First-principles data

When Ge1 Si1 (space group #11) (biaxially strained by +2.4% in the (001) plane) is calculated with GGA-PBEsol, the volume per atom is 22.3 Å³/atom.

When In1 N4 Sc2 Y1 (space group #25) (biaxially strained by -1% in the (001) plane) is calculated with PET-OMAD-S (machine-learned potential), the volume per atom is 12.1 Å³/atom.

We ran GGA-PBEsol on InGa2B2P5 (space group I-4m2) (-1% biaxial strain in the (001) plane) and found that its volume per atom is 17.0 Å³/atom.

We ran GGA-PBEsol on F6 Mg1 Rb2 Zn1 (space group #123) (biaxially strained by +1.5% in the (001) plane) and found that its volume per atom is 13.9 Å³/atom.

When Fe1 Ni1 O2 (space group #156) (biaxially strained by -2.4% in the (0001) plane) is calculated with GGA-PBE, the volume per atom is 9.5 Å³/atom.

We ran GGA-PBEsol on Mn2 Te4 Zn1 (space group #227) and found that its volume per atom is 26.4 Å³/atom.

We ran r²SCAN on Br4 Cl2 Li2 Sn1 (space group #139) and found that its volume per atom is 29.3 Å³/atom.

When Bi1 K1 O6 Sn1 Sr1 (space group #216) is calculated with GGA-PBE, the volume per atom is 14.6 Å³/atom.

When Pb1 S2 Sn1 (space group #166) is calculated with GGA-PBEsol, the volume per atom is 24.7 Å³/atom.

When Mo1 S4 Ta1 (space group #8) (biaxially strained by +0.75% in the (100) plane) is calculated with LDA, the volume per atom is 17.3 Å³/atom.

We ran LDA on LaCl (space group R-3m) and found that its volume per atom is 30.2 Å³/atom.

We ran MEAM (force field) on FePd (iron palladium) (space group #166) (biaxially strained by -3% in the (10-10) plane) and found that its volume per atom is 13.3 Å³/atom.

We ran r²SCAN on Ge1 Sn1 (space group #119) (at a pressure of 2 GPa) and found that its volume per atom is 22.4 Å³/atom.

We ran SevenNet-0 (machine-learned potential) on delta2-molybdenum mononitride (biaxially strained by +0.75% in the (0001) plane) and found that its volume per atom is 10.3 Å³/atom. As measured, unstrained MoN (P63mc) has a volume of 10.01 Å³/atom (diffraction).

When Ge1 O6 Si2 (space group #5) is calculated with GGA-PBEsol, the volume per atom is 13.0 Å³/atom.

We ran r²SCAN+D4 on In3Ga2P3As2 (space group R3m) (at 4 GPa) and found that its volume per atom is 23.1 Å³/atom.